DFT-r2SCAN run on Ag23CuS8Br8(001) [Cm, no. 8] (remark: may be polar) finished: surface energy γ = 0.28 J m⁻²
r2SCAN+U+rVV10 run on Mn13Ge2I24 [P-3, no. 147] finished: crystal density = 5.02 g cm⁻³, decomposition energy ΔE_d (compound minus competing phases) = 112 meV atom⁻¹
DFT-r2SCAN run on intermetallic ZrPt3 [P6_3/mmc, no. 194] finished: mean atomic volume = 16.3 Å³ per atom; vs experimental value: ZrPt3 (Pm-3m): volume = 15.88 Å³/atom (diffraction)
DFT-r2SCAN run on Ca6Hf13N19 (calcium hafnium nitride) [R-3, no. 148] finished: crystal density = 10.05 g cm⁻³, decomposition energy ΔE_d (compound minus competing phases) = 66 meV atom⁻¹, atomization energy per atom = 6.70 eV/atom, density of states at the Fermi level = 0.19 per eV per atom
r2SCAN+rVV10 run on Ge2Se3S [I212121], (101) surface finished: ionisation potential from a semi-local functional = 5.78 eV, electron affinity χ from a semilocal functional = 4.43 eV
r2SCAN+rVV10 run on TeO2 [Pbcn, no. 60] finished: crystal density = 5.25 g cm⁻³, decomposition energy ΔE_d (compound minus competing phases) = 113 meV atom⁻¹, atomization energy per atom = 3.74 eV/atom; vs experimental value: TeO2 (P41212): density = 5.9 g/cm³, cohesive energy = 3.57 eV per atom (heats of formation)
DFT-r2SCAN run on AlTaO4 (aluminum tantalum oxide) [Cmmm, no. 65] finished: modulus of rigidity = 134 GPa, elastic modulus = 338 GPa
DFT-PBEsol run on BeV2O6 [I41/acd] finished: crystal density = 2.32 g cm⁻³, decomposition energy ΔE_d (compound minus competing phases) = 1 meV atom⁻¹
DFT-r2SCAN run on Na3Ni2O6 [C2/m] (remark: the magnetic order is undecided) finished: magnetic moment per atom = 0.09 μB/atom
DFT-HSE06 run on LiF2 (lithium fluoride) [Pnnm, no. 58] finished: calculated smallest direct gap = 4.10 eV
DFT-r2SCAN run on ScNiAs (scandium nickel arsenide) [Pnma, no. 62] finished: crystal density = 6.52 g cm⁻³, decomposition energy ΔE_d (compound minus competing phases) = -28 meV atom⁻¹, atomization energy per atom = 4.94 eV/atom, density of states at the Fermi level = 0.05 per eV per atom
DFT-r2SCAN run on intermetallic CaCuAl [P-6m2, no. 187] finished: ΔE_f = -0.19 eV/atom